Simulation summary

B1 magnesium sulphide by PBEsol -> total energy with respect to the P42/mnm structure -98.19 meV/atom
Sc2S3 (scandium sesquisulfide) (C2/c, No. 15) by HISS+SOC -> calculated bandgap energy 2.41 eV [experiment: Sc2S3 (Fddd): optical gap 2.53 eV (at an unstated temperature, by diffuse reflectance, on a powder)]
ZnS (P3m1), +1% biaxial strain in the (10-10) plane by Stillinger-Weber (force field) -> minimum optical phonon frequency ω_min at the Γ point (imaginary modes negative) 23.01 cm-1
CdCaBaSe3 (Cmcm, No. 63), constrained to the BaCaCdS3 lattice by PBEsol -> static dielectric constant κ 12.5
Ni2LaP2 (I4/mmm, No. 139) by PBEsol (remark: without LO-TO splitting) -> highest-frequency Γ mode without LO–TO splitting 330 cm-1
Zn3BeSeTe2S (Pmm2, No. 25) by r2SCAN -> S–neighbour distance averaged over the 4 closest atoms 2.371 angstrom
Al4As3Sb (P3m1, No. 156) by PBEsol+D3(BJ) -> calculated bandgap energy 0.60 eV
InSc3S6 (R3, No. 146) by MACE-MPA-0 (machine-learned potential) -> volume 21.6 Å³ per atom
Ti2C (dititanium carbide) (Pbcn, No. 60) by HSE06 (remark: doubtful: it includes the strain energy of another functional's geometry) -> formation energy from the elements -0.73 eV atom⁻¹
Mg2SSe (R-3m, No. 166), -3% (0001) biaxial strain by BEEF-vdW -> volume 18.6 Å³ per atom
CdTaTi2 (Fm-3m, No. 225) by LAK -> calculated bandgap energy 0.00 eV
ScZnAsO (R-3m) by r2SCAN -> electron effective mass m* 1.00 m_e
AlPd2Sr (Pmmn, No. 59) by HSE06 -> calculated bandgap energy 0.00 eV
Ti2HfO6 (Cm, No. 8) by MVS -> calculated bandgap energy 2.86 eV
Ba2CdH6 (Fm-3m) by PBEsol+D3(BJ) -> bulk elastic modulus 43 GPa
CrVNb4C2N4 (Cm, No. 8) by optPBE-vdW -> volume 10.4 Å³ per atom